Computed values

r2SCAN predicts that ScSeH (P-6m2) (on the lattice of ScSH) has a ⟨dNN⟩ of 2.244 Å and an avg. NN distance at the Se site (12 neighbors) of 2.685 Å. vdW-DF3-opt2 predicts that TiZrPbSe6 (R3, no. 146) has a cell volume per atom of 24.9 Å^3/atom. HSE06 predicts that Hf2Sn (Cmmm, no. 65) has a bulk modulus of 115 GPa. vdW-DF2 gives AuInSn2 (P4/mmm, no. 123) a cell volume per atom of 29.9 Å^3/atom. r2SCAN predicts that AgHg2GaTe4 (I-42m) (+1.2% biaxial strain in the (001) plane) has a lowest optical-branch frequency at the BZ center (negative for an imaginary mode) of 22.85 cm⁻¹. r²SCAN+D3(BJ) predicts that MgS (P63mc) (at 10 GPa) has a theoretical minimum direct band gap of 4.659 eV. PET-MAD-S 1.6 (machine-learned potential) predicts that CsIrS2 (P63/mmc) has an enthalpy of formation of -0.82 eV/atom. WC gives Fe2CoIr6 (P-31m, no. 162) (+3% biaxial strain in the (0001) plane) a theoretical bandgap of 0.00 eV. r2SCAN gives CaZn2N2 (P-3m1, no. 164) a theoretical bandgap of 1.13 eV. Experiment gives it a band gap of 1.9 eV (crystalline CaZn2N2, powder, 300 K, optical absorption). HSE06 predicts that CsBaCO3F (P-6m2, no. 187) (on the lattice of CsSrCO3F) has a theoretical minimum direct band gap of 6.293 eV. PBEsol predicts that Au3TlTiS4 (P-43m, no. 215) has a bulk modulus of 56 GPa. r2SCAN predicts that PbGeSi8 (R3m, no. 160) (remark: without LO-TO splitting) has an ω_max(Γ) of 492 cm⁻¹.